First-principles data

With DFT-PBEsol, we obtain for RhPdCuAl (F-43m, cubic) (at 3 GPa) a min. optical phonon freq. at Γ (imag. as negative) of 183.7 cm⁻¹.
With HSE06+BSE, we obtain for β-cristobalite silicon(IV) oxide (I-42d, tetragonal) (-0.8% isotropic strain within the (001) plane) a binding energy of the lowest zero-momentum exciton of 1.374 eV and a n(589 nm) with excitonic effects of 1.555. In experiments on unstrained SiO2 (quartz, P3121), the refractive index is 1.553 (at 589.3 nm, 293 K). In experiments on unstrained SiO2 (α-quartz, P3121), the exciton binding energy is 0.6 eV (single crystal, approximate, absorption edge minus first exciton peak).
Calculations on NaAg$_3$ZrSe$_4$ (P-43m, cubic) with DFT (LDA) yield a hole conductivity effective mass (directional harmonic mean) of 0.611 mₑ.
With HSE03, we obtain for Si$_5$CGe$_4$ (I-4m2, tetragonal) a density of electronic states g(E) within roughly 0.2 eV on either side of the Fermi level of 0.019 states/eV per atom.
Calculations on N$_2$Se$_3$O (Cc, monoclinic) with HSE06+D3(BJ) yield a theoretical energy gap of 2.35 eV.
Calculations on AgCu$_2$SiS$_4$ (I-42m, tetragonal) with DFT-PBEsol yield a min. optical phonon freq. at Γ (imag. as negative) of 57.14 cm⁻¹, a phonon contribution to the basal-plane electrical resistivity at room temperature of 72.37 micro-ohm cm, a phonon-limited resistivity along the c axis at room temperature of 93.94 micro-ohm cm, a λ$_e$-ph of 0.427 and a 300 K electron mean free path of 3.143 nm.
With DFT-r2SCAN, we obtain for CoPt$_3$ (C2/m, monoclinic) (+1.2% isotropic strain within the (001) plane) a maximum distance from Pt to its first-shell neighbors of 2.810 Å and a lattice strain Δd/d$_0$ of the (001) planes of -1.199 %.
Calculations on Al4PAs2Sb (P-42m) (+2.4% uniaxial strain along [110], other dimensions held) with GFN1-xTB (tight binding) yield an E$_{strained}$ − E$_{unstrained}$ of 3.693 meV/atom and a uniaxial stress (tension positive) of 2.211 GPa.
Calculations on Ag4S3O3 (P1) (+1% biaxial strain in the (100) plane) with DFT-HSE06 yield a theoretical energy gap of 0.83 eV.
With TPSS, we obtain for Heusler NbNi2Ga (Fm-3m) a density of electronic states g(E) within roughly 0.2 eV on either side of the Fermi level of 0.595 states/eV per atom and an average v$_F$ of 3.265 10⁵ m/s.
Calculations on 2H-molybdenum(IV) telluride (P6$_3$/mmc, hexagonal) with DFT (LDA) yield a theoretical energy gap of 0.74 eV. In experiments on it, the band gap is 0.83 eV (2H hexagonal).
Calculations on In$_4$HgSeTe$_2$ (P2/m, monoclinic) (at 2 GPa) with DFT-PBEsol yield a density of electronic states g(E) within roughly 0.2 eV on either side of the Fermi level of 0.383 states/eV per atom.